Simulation summary

crystal & space group & system & observed & functional & remark & result \\
\hline
Li4HgGeO4 & #12 & under 6 GPa & - & SevenNet-0 (machine-learned potential) & - & cell volume per atom 10.5 Å³ per atom \\
PdAg$_5$Sn$_2$ & Pmm2, orthorhombic & - & - & PW91 & - & electronic DOS in a window of about ±0.2 eV centered on the Fermi energy 0.294 states/eV per atom \\
ZnCo$_2$Ge & Fm$\bar{3}$m, cubic & constrained to the MnCo$_2$Ge lattice & - & PBEsol & - & mean distance to the closest neighbouring atom 2.448 Å; average Zn-site bond length (8 nearest neighbors) 2.448 Å \\
Co$_4$Hf$_4$Si$_7$ & I4/mmm, tetragonal & under uniaxial strain of +1% in the [001] direction & - & MACE-MPA-0 (machine-learned potential) & - & elastic strain energy 1.362 meV/atom; tension-positive uniaxial stress 3.132 GPa \\
FeTiO3 & R-3 & on the lattice of FeNiO3 & unstrained FeTiO3 (ilmenite, R-3): ordered moment 4 μB (for Fe) & PBE & - & electronic DOS in a window of about ±0.2 eV centered on the Fermi energy 0.315 states/eV per atom; spin polarization ratio near the Fermi energy -99.99 %; maximum site-projected spin moment 3.438 μB \\
Ti$_3$SSe$_5$ & P3m1, trigonal & - & - & PBEsol & - & electronic DOS in a window of about ±0.2 eV centered on the Fermi energy 0.302 states/eV per atom \\
ordered Ge$_{0.5}$Si$_{0.5}$C & R3m, rhombohedral & - & - & PBEsol & - & cell volume per atom 11.1 Å³ per atom \\
ordered ZnS$_{0.8}$Se$_{0.2}$ & I$\bar{4}$m2, tetragonal & - & - & LAK & doubtful: the cell isn't fully relaxed & formation energy per atom -1.07 eV per atom \\
WMoS2Se2 & Cm & +0.5% biaxial strain in the (100) plane & - & PBE+D3(BJ) & - & cell volume per atom 18.7 Å³ per atom \\
SnSe2 & - & sheet & - & r2SCAN & - & lowest optical-branch frequency at the BZ center (negative for an imaginary mode) 112.3 1/cm \\
austenite (iron) & - & - & Young's modulus 120 GPa (austenite (fcc), 1185 K, dynamic technique), C11 154 GPa (fcc, 1428 K); Fe (Im-3m): shear modulus 82 GPa (polycrystal, electrolytic) & PBE & not the ground state & electronic DOS in a window of about ±0.2 eV centered on the Fermi energy 1.482 states/eV per atom; average electron speed at the Fermi level 3.761 10⁵ m/s; spin polarization ratio near the Fermi energy 13.28 %; arithmetic mean of the Voigt and Reuss shear moduli 141.0 GPa; VRH-averaged elastic modulus E 346.1 GPa; second-order elastic constant C$_{11}$ 337.8 GPa \\
1T-NiTe2 & P-3m1 & - & volume 22.94 Å³/atom (diffraction) & PBE+D3(BJ) & - & cell volume per atom 21.8 Å³ per atom \\